[r2SCAN] Sc3In2N5 [C2/m]: harmonic mean of the directional hole effective masses = 0.466 mₑ
[r2SCAN] tetragonal NiRu [P4/mmm, #123], [001]–[100] shear strain: +4.5%: mean nearest-neighbor separation = 2.534 Å, shortest Ni nearest-neighbour distance = 2.534 Å, maximum first-shell bond length around nickel = 2.616 Å
[PBEsol] monoclinic Sn₃GeO₈ [C2/m, #12], +3% (010) biaxial strain: harmonic mean of the directional hole effective masses = 1.496 mₑ, E(ε) − E(0) = 16.96 meV atom⁻¹, mean in-plane stress σ∥ (positive = tensile) = 7.780 GPa
[RPBE] cubic SrRuO3 [Pm-3m]: net spin moment = 0.31 μB/atom [experiment: SrRuO3 (Pnma): net moment 0.324 μB/atom (roughly, extrapolated to 0 K, by SQUID magnetometry, on a single crystal)]
[PBE] orthorhombic HfSi₃O₈ [Fmm2, #42]: theoretical smallest direct gap = 5.230 eV
[PBEsol] rock salt germanium carbide, -1.5% (001) biaxial strain: near-Fermi-level density of states (DOS, window half-width ≈ 0.2 eV) = 0.410 states/eV per atom, mean carrier speed at the Fermi energy = 6.827 10⁵ m/s, E(ε) − E(0) = 4.708 meV atom⁻¹, mean in-plane stress σ∥ (positive = tensile) = -4.811 GPa
[PBE] hexagonal gallium monoarsenide (GaAs) [P6₃/mmc, #194]: average volume per atom = 19.9 A^3/atom [experiment: GaAs (F-43m): volume 22.59 Å³/atom (diffraction)]
[AM05] tetragonal CuMo [P4/nmm, #129], in the unit cell of TiCu: near-Fermi-level density of states (DOS, window half-width ≈ 0.2 eV) = 0.663 states/eV per atom, mean carrier speed at the Fermi energy = 3.528 10⁵ m/s
[PBE] monoclinic W₂HfO₆ [C2, #5]: E_form = -2.16 eV/atom
[PBEsol] tetragonal NbZrCN [P4/mmm, #123], -1% uniaxial deformation along [001]: near-Fermi-level density of states (DOS, window half-width ≈ 0.2 eV) = 0.355 states/eV per atom, mean carrier speed at the Fermi energy = 7.919 10⁵ m/s, E(ε) − E(0) = 2.626 meV atom⁻¹, longitudinal stress in uniaxial tension (+) or compression (−) = -7.061 GPa
[HSE06] rhombohedral Sc₃GaO₆ [R3, #146], +2% (0001) biaxial strain, out-of-plane dimension fixed: theoretical energy band gap = 5.86 eV
[PBE] rhombohedral Ti₂NiCoO₆ [R3, #146], [11̄00]–[112̄0] shear strain: +6.75%: theoretical energy band gap = 0.40 eV
[GLLB-SC] InSc3O6 [Pm]: theoretical smallest direct gap = 5.331 eV
[PBE] NbWV2O8 [P2/m], +0.75% uniaxial strain along [100]: near-Fermi-level density of states (DOS, window half-width ≈ 0.4 eV) = 0.493 states/eV per atom, DOS spin polarization near EF = 68.80 %, largest atomic spin magnetic moment = 1.630 Bohr magnetons, E(ε) − E(0) = 0.259 meV atom⁻¹, longitudinal stress in uniaxial tension (+) or compression (−) = 1.168 GPa
[optB88-vdW] rhombohedral Sb₂TeSe [R3̄m, #166] (remark: doubtful: it relaxed to a cell whose proportions differ from the given one's by over 8%): average volume per atom = 30.3 A^3/atom
[r2SCAN] WMo2Si6 [C222]: average volume per atom = 13.3 A^3/atom
[PBEsol] trigonal InAgNi [P3m1, #156], -2% uniaxial deformation along [11̄00]: average volume per atom = 15.6 A^3/atom
[PBE] tetragonal Ca₂AsVO₆ [I4/m, #87], in the unit cell of Ca₂SbVO₆ (remark: doubtful: the gap is so narrow that the bands may be crossed or inverted): theoretical energy band gap = 0.12 eV
[r2SCAN] Ge4SSe3 [P4/mmm] (remark: without LO-TO splitting): highest-frequency Γ mode without LO–TO splitting = 196 1/cm
[LDA] rhombohedral GeAs₂STe₃ [R3m, #160]: average volume per atom = 24.5 A^3/atom
[SevenNet-l3i5 (machine-learned potential)] monoclinic ZnCd₅SSe₅ [Pm, #6]: lowest zone-center optical phonon frequency (negative if imaginary) = 31.33 1/cm
[LDA (VWN)] trigonal TiZrTe₄ [P3̄m1, #164]: near-Fermi-level density of states (DOS, window half-width ≈ 0.2 eV) = 0.423 states/eV per atom
[PBE] alpha-cristobalite SiO2 [P41212], -1% uniaxial strain along [110]: mean strain normal to the load axis = -0.006 %
[PBEsol] rhombohedral In₃TiO₆ [R3, #146], +3.6% uniaxial deformation along [112̄0]: cell length c = 14.11 Å, volumetric mass density = 6.549 g/cc, mean nearest-neighbor separation = 2.052 Å, shortest In nearest-neighbour distance = 2.124 Å, maximum first-shell bond length around indium = 2.404 Å, mean strain normal to the load axis = -1.314 %
[PET-OMAD-S+D3(BJ) (machine-learned potential)] trigonal SnSi₄C₅ [P3m1, #156], +4.5% uniaxial deformation along [112̄0]: E(ε) − E(0) = 23.82 meV atom⁻¹, longitudinal stress in uniaxial tension (+) or compression (−) = 14.75 GPa
[LDA] rock salt stannous selenide [Fm3̄m, #225] (remark: doubtful): total energy with respect to the Pnma structure = -6.40 meV atom⁻¹, shear modulus (VRH average) = 36.13 GPa, Young's modulus E in the Hill approximation = 90.20 GPa, Voigt-Reuss-Hill Poisson ratio ν_VRH = 0.248, aggregate compressional wave velocity VP = 4.105 km/s, polycrystalline shear wave velocity = 2.376 km/s [experiment: SnSe (Pnma): shear modulus 9.7 GPa (ultrasonic pulse echo), Young's modulus 26.4 GPa (ultrasonic pulse echo), Poisson's ratio 0.37 (ultrasonic pulse echo), longitudinal speed of sound 2730 m/s, or 2.73 km/s (ultrasonic pulse echo), transverse speed of sound 1250 m/s (ultrasonic pulse echo)]
[PBE] TaNb3Sb4 [Pmm2] (remark: doubtful: it includes the strain energy of another functional's geometry): E_form = -0.12 eV/atom
[revPBE] TaHf₃S₃Se₅, 2D slab, biaxially strained in plane by +0.5%: vacuum work function = 4.92 eV
[HSEsol] WSeTe, 2D slab (remark: doubtful): ionization potential = 5.02 eV
[r2SCAN] Lu2TaNbO8 [P2] (remark: doubtful: it includes the strain energy of another functional's geometry): E_form = -3.47 eV/atom
[PBE] hexagonal Bi₅MnPr₃ [P6₃/mcm, #193]: E_form = -0.55 eV/atom
[MACE-MPA-0 (machine-learned potential)] rhombohedral Zr₂W₃N₅ [R3̄m, #166]: B0 = 226 GPa